{"compound": "InAlS3", "space_group": "Cm", "system": "-3% uniaxial strain along [010]", "method": "CHGNet 0.3.0+D3(BJ) (machine-learned potential)", "volume [Å³/atom]": 20.1}
{"compound": "K2S3", "space_group": "Cmc21", "method": "PBEsol", "volume [Å³/atom]": 26.1, "experiment": "volume 27.08 Å³/atom (diffraction)"}
{"compound": "AgIn", "space_group": "Pm-3m", "method": "vdW-DF-C09", "volume [Å³/atom]": 20.4}
{"compound": "Bi3SbO7", "space_group": "P-1", "method": "SevenNet-0+D3(BJ) (machine-learned potential)", "volume [Å³/atom]": 14.8, "experiment": "volume 14.88 Å³/atom (diffraction)"}
{"compound": "Pd5SiSn", "space_group": "R3m", "method": "PET-MAD-S 1.6 (machine-learned potential)", "volume [Å³/atom]": 16.6}
{"compound": "Ir2Cu", "space_group": "I4/mcm", "system": "+1% biaxial strain in the (001) plane", "method": "PET-OMAD-S (machine-learned potential)", "volume [Å³/atom]": 13.6}
{"compound": "Ge2SiC", "space_group": "R3m", "system": "at 12 GPa", "method": "LDA", "volume [Å³/atom]": 13.5}
{"compound": "CuCl2", "space_group": "Fm-3m", "method": "r2SCAN+D3(BJ)", "volume [Å³/atom]": 18.9, "experiment": "CuCl2 (C2/m): volume 21.92 Å³/atom (diffraction)"}
{"compound": "PdAuSn4Sb4", "space_group": "C222", "system": "+2.4% uniaxial strain along [010]", "method": "PBEsol", "volume [Å³/atom]": 25.0}
{"compound": "ordered ZrSe0.5Te1.5", "space_group": "P3m1", "method": "PBE+D3(BJ)", "volume [Å³/atom]": 27.3}
{"compound": "NbCd3", "space_group": "Pm-3m", "method": "MACE-MPA-0 (machine-learned potential)", "volume [Å³/atom]": 19.5, "experiment": "volume 18.72 Å³/atom (diffraction)"}
{"compound": "PtS2", "space_group": "P-3m1", "system": "+1.6% biaxial strain in the (0001) plane", "method": "LDA", "volume [Å³/atom]": 16.6, "experiment": "unstrained PtS2 (P-3m1): volume 18.26 Å³/atom (diffraction)"}
{"compound": "Co4HfZrSi4", "space_group": "C2/m", "system": "+2% uniaxial strain along [100]", "method": "PBE", "volume [Å³/atom]": 13.6}
{"compound": "3R-WS2", "space_group": "R3m", "method": "LDA", "volume [Å³/atom]": 16.9, "experiment": "volume 17.74 Å³/atom (diffraction)"}
{"compound": "TiTaC2", "space_group": "R-3m", "method": "r2SCAN", "volume [Å³/atom]": 10.7}
{"compound": "B2 VRu", "space_group": "Pm-3m", "method": "r2SCAN", "volume [Å³/atom]": 13.6, "experiment": "volume 13.50 Å³/atom (diffraction)"}
{"compound": "HfZr5N6", "space_group": "Cm", "method": "PET-MAD-S 1.6 (machine-learned potential)", "volume [Å³/atom]": 11.9}
{"compound": "perovskite RbMnF3", "space_group": "Pm-3m", "method": "PBEsol", "volume [Å³/atom]": 14.9}
{"compound": "TiSe", "space_group": "Pm-3m", "method": "PET-OMAD-S (machine-learned potential)", "volume [Å³/atom]": 15.8, "experiment": "TiSe (P63/mmc): volume 17.06 Å³/atom (diffraction)"}
{"compound": "CoNi3Si4", "space_group": "Pm", "system": "+3% uniaxial strain along [010]", "method": "GFN1-xTB (tight binding)", "remark": "doubtful: it relaxed to a cell whose proportions differ from the given one's by over 8%", "volume [Å³/atom]": 13.4}
{"compound": "NaInSe2", "space_group": "R-3m", "system": "+1.2% uniaxial strain along [1-100]", "method": "PBEsol", "volume [Å³/atom]": 23.9, "experiment": "unstrained NaInSe2 (R-3m): volume 23.79 Å³/atom (diffraction)"}
{"compound": "CrFeB2", "space_group": "Pmc21", "method": "RPBE", "remark": "doubtful", "volume [Å³/atom]": 8.4}
{"compound": "Co6Pd", "space_group": "P-3m1", "method": "PBEsol", "volume [Å³/atom]": 11.1}
{"compound": "InAl5Sb6", "space_group": "C222", "system": "+3.6% uniaxial strain along [100]", "method": "PET-OMat-S (machine-learned potential)", "volume [Å³/atom]": 31.6}